Simulation summary

- BaCl4Sr (101) surface (P4/mmm), 8.2 Å thick film: GGA-PBE VBM depth below vacuum 7.05 eV
- Ba2YNbO6 (Fm-3m): GGA-PBE cell parameter a 8.508 Å; vs measured: a = 8.441 Å (X-ray powder diffraction)
- α-SeSn (Pnma), isolated sheet, 3L: rev-vdW-DF2 CBM depth below vacuum 3.84 eV; vs measured: SeSn (orthorhombic (GeS-type, Pnma)): electron affinity = 4.03 eV ((100) face, photoemission plus optical absorption)
- InGaSe2 (Cm), sheet, 1 layer: PBE+D3 (remark: doubtful) CBM depth below vacuum 4.19 eV
- tetragonal O3SrTi, scandium dopant on a titanium site (ScTi), site fraction 1/8: WC substitutional energy 1.71 eV
- Hf2S8SnZr (P2/m), titanium dopant on a hafnium site (TiHf) (site 2 of 2), site fraction 1/4: PBE+D3(BJ) cell parameter a 6.255 Å, cell length b 3.596 Å, lattice parameter c 11.47 Å, average of the 6 shortest interatomic distances from the doping site 2.462 Å, change in average atomic volume -2.051 %
- beta-Li2O4S: SCAN (remark: doubtful: it includes the strain energy of another functional's geometry) formation energy -2.14 eV/atom; vs measured: formation enthalpy = -1437.2 kJ/mol (monoclinic, 298 K)
- MgCuAl2 (Cmcm), (001) surface, 10.6 Å film: r²SCAN work function Φ 4.29 eV
- K2MnTe2 (Ibam): BLYP (remark: doubtful: it includes the strain energy of another functional's geometry) formation energy -0.89 eV/atom
- YB12 (Fm-3m), (001) surface, 11.2 Å film: GGA-PBEsol surface energy per unit area 3.89 J/m2
- beta-MnO2, neutral vacant manganese site (VMn), supercell of 24 atoms: GGA-PBE average DOS within approximately ±0.4 eV of the Fermi level 0.469 states/eV per atom, spin polarisation in the vicinity of the Fermi level -15.39 %, total spin magnetic moment of the cell 3.593 μB, largest on-site spin moment 2.279 μB
- TaW2N3 (P31c), neutral W vacancy (site 1 of 2), 36-atom cell: r²SCAN average DOS within approximately ±0.4 eV of the Fermi level 0.324 states/eV per atom
- Pd (111) surface, 11.4 Å thick film: optB88-vdW average DOS within approximately ±0.2 eV of the Fermi level 2.304 states/eV per atom
- Hf2N4TiV (Cmmm): GGA-PBEsol cell parameter a 6.152 Å, cell length b 8.695 Å, lattice parameter c 3.085 Å
- CaSn (010) surface (Cmcm), 17.2 Å thick film: LDA average DOS within approximately ±0.2 eV of the Fermi level 0.476 states/eV per atom
- BaNb2O12Sc2Sr3 (P4mm): MACE-MPA-0 (machine-learned potential) formation energy -3.18 eV/atom
- Ru5Pt3 (Pmm2): r²SCAN average DOS within approximately ±0.4 eV of the Fermi level 1.143 states/eV per atom
- HfN4NbTi2 (010) surface (C2/m), 4.6 Å thick film: GGA-PBEsol surface energy per unit area 2.97 J/m2
- MoN2W (11-20) surface (P3m1), 8.7 Å thick film: GGA-PBE (remark: doubtful: it includes the strain energy of another functional's geometry) surface energy per unit area 1.29 J/m2
- CuIn5O8 (F-43m), neutral vacant oxygen site (VO) (next to 4 In), supercell of 28 atoms: PBEsol+D3(BJ) average DOS within approximately ±0.4 eV of the Fermi level 0.276 states/eV per atom
- AgCrS2 (11-20) surface (R3m), 3.5 Å thick film: GGA-PBEsol net spin moment 0.75 μB/atom
- AsGa: SevenNet-l3i5+D3(BJ) (machine-learned potential) volume per atom 22.9 A^3/atom; vs measured: volume = 22.59 Å³/atom (diffraction)
- Fe12Pt2SiGe (I4/mmm): r²SCAN net spin moment 2.04 μB/atom
- WVS2Se2 (P3m1): LDA (VWN) (remark: doubtful: the smearing may have much effect on the result) spin polarisation in the vicinity of the Fermi level -0.84 %, largest on-site spin moment 0.149 μB